{"formula": "Hf3Zr3MnBi2", "sg": "P-62m", "xc": "r2SCAN", "remark": "metallic, and in good metals electrons carry most of the heat", "B/G": 1.88, "compressional wave velocity [km/s]": 4.11, "transverse wave speed c_T [km/s]": 2.29, "average sound speed v_avg [km/s]": 2.55, "Debye temperature [K]": 270, "theoretical minimum κ_L [W m⁻¹ K⁻¹]": 0.61}
{"formula": "BaV10S16", "sg": "P-1", "xc": "r2SCAN", "B/G": 1.56, "compressional wave velocity [km/s]": 5.51, "transverse wave speed c_T [km/s]": 3.24, "average sound speed v_avg [km/s]": 3.59, "Debye temperature [K]": 403, "theoretical minimum κ_L [W m⁻¹ K⁻¹]": 0.95}
{"formula": "GaSF", "sg": "P3m1", "xc": "r2SCAN+rVV10", "B/G": 1.85, "compressional wave velocity [km/s]": 4.39, "transverse wave speed c_T [km/s]": 2.46, "average sound speed v_avg [km/s]": 2.74, "Debye temperature [K]": 305, "theoretical minimum κ_L [W m⁻¹ K⁻¹]": 0.73}
{"formula": "La2MgAu4Zn3", "sg": "P-4m2", "xc": "r2SCAN", "remark": "metallic, and in good metals electrons carry most of the heat", "B/G": 5.22, "compressional wave velocity [km/s]": 3.25, "transverse wave speed c_T [km/s]": 1.27, "average sound speed v_avg [km/s]": 1.44, "Debye temperature [K]": 155, "theoretical minimum κ_L [W m⁻¹ K⁻¹]": 0.42}
{"formula": "Ca2LaAlO", "sg": "P4/mmm", "xc": "r2SCAN", "remark": "metallic, and in good metals electrons carry most of the heat", "B/G": 1.37, "compressional wave velocity [km/s]": 5.71, "transverse wave speed c_T [km/s]": 3.47, "average sound speed v_avg [km/s]": 3.84, "Debye temperature [K]": 398, "theoretical minimum κ_L [W m⁻¹ K⁻¹]": 0.86}
{"formula": "CdZn3Se4", "sg": "P-43m", "xc": "r2SCAN", "B/G": 2.47, "compressional wave velocity [km/s]": 4.19, "transverse wave speed c_T [km/s]": 2.15, "average sound speed v_avg [km/s]": 2.41, "Debye temperature [K]": 248, "theoretical minimum κ_L [W m⁻¹ K⁻¹]": 0.57}
{"formula": "LaCuSnSe3", "sg": "P21/m", "xc": "r2SCAN+rVV10", "B/G": 2.07, "compressional wave velocity [km/s]": 3.52, "transverse wave speed c_T [km/s]": 1.91, "average sound speed v_avg [km/s]": 2.13, "Debye temperature [K]": 214, "theoretical minimum κ_L [W m⁻¹ K⁻¹]": 0.47}
{"formula": "CaYAuZn", "sg": "P4mm", "xc": "r2SCAN", "remark": "metallic, and in good metals electrons carry most of the heat", "B/G": 1.88, "compressional wave velocity [km/s]": 3.71, "transverse wave speed c_T [km/s]": 2.07, "average sound speed v_avg [km/s]": 2.30, "Debye temperature [K]": 239, "theoretical minimum κ_L [W m⁻¹ K⁻¹]": 0.53}
{"formula": "KCuThS3", "sg": "Cmcm", "xc": "r2SCAN", "B/G": 2.03, "compressional wave velocity [km/s]": 3.50, "transverse wave speed c_T [km/s]": 1.91, "average sound speed v_avg [km/s]": 2.13, "Debye temperature [K]": 217, "theoretical minimum κ_L [W m⁻¹ K⁻¹]": 0.48}
{"formula": "LaYPt", "sg": "P4/nmm", "xc": "r2SCAN", "remark": "metallic, and in good metals electrons carry most of the heat", "B/G": 6.44, "compressional wave velocity [km/s]": 3.07, "transverse wave speed c_T [km/s]": 1.10, "average sound speed v_avg [km/s]": 1.25, "Debye temperature [K]": 123, "theoretical minimum κ_L [W m⁻¹ K⁻¹]": 0.32}
{"formula": "NaNb3O8", "sg": "Ibam", "xc": "r2SCAN", "B/G": 3.56, "compressional wave velocity [km/s]": 6.97, "transverse wave speed c_T [km/s]": 3.15, "average sound speed v_avg [km/s]": 3.55, "Debye temperature [K]": 473, "theoretical minimum κ_L [W m⁻¹ K⁻¹]": 1.5}
{"formula": "PbGeO3", "sg": "Pm-3m", "xc": "r2SCAN", "B/G": 1.61, "compressional wave velocity [km/s]": 6.06, "transverse wave speed c_T [km/s]": 3.53, "average sound speed v_avg [km/s]": 3.92, "Debye temperature [K]": 519, "theoretical minimum κ_L [W m⁻¹ K⁻¹]": 1.4}
{"formula": "RuO2F", "sg": "Pnna", "xc": "r2SCAN", "B/G": 2.02, "compressional wave velocity [km/s]": 4.33, "transverse wave speed c_T [km/s]": 2.36, "average sound speed v_avg [km/s]": 2.64, "Debye temperature [K]": 331, "theoretical minimum κ_L [W m⁻¹ K⁻¹]": 0.90}
{"formula": "Ba2PdSn2", "sg": "C2/m", "xc": "r2SCAN", "remark": "metallic, and in good metals electrons carry most of the heat", "B/G": 2.67, "compressional wave velocity [km/s]": 2.97, "transverse wave speed c_T [km/s]": 1.49, "average sound speed v_avg [km/s]": 1.67, "Debye temperature [K]": 155, "theoretical minimum κ_L [W m⁻¹ K⁻¹]": 0.32}
{"formula": "CuAu-I GaAlAs2", "xc": "r2SCAN", "B/G": 1.61, "compressional wave velocity [km/s]": 5.50, "transverse wave speed c_T [km/s]": 3.21, "average sound speed v_avg [km/s]": 3.56, "Debye temperature [K]": 374, "theoretical minimum κ_L [W m⁻¹ K⁻¹]": 0.82}
{"formula": "Bi4GeTe7", "sg": "P-3m1", "xc": "r2SCAN+rVV10", "B/G": 1.55, "compressional wave velocity [km/s]": 2.82, "transverse wave speed c_T [km/s]": 1.66, "average sound speed v_avg [km/s]": 1.84, "Debye temperature [K]": 170, "theoretical minimum κ_L [W m⁻¹ K⁻¹]": 0.33, "observed": "Debye temperature = 135.7 K (polycrystal, calorimetric, low-temperature heat capacity)"}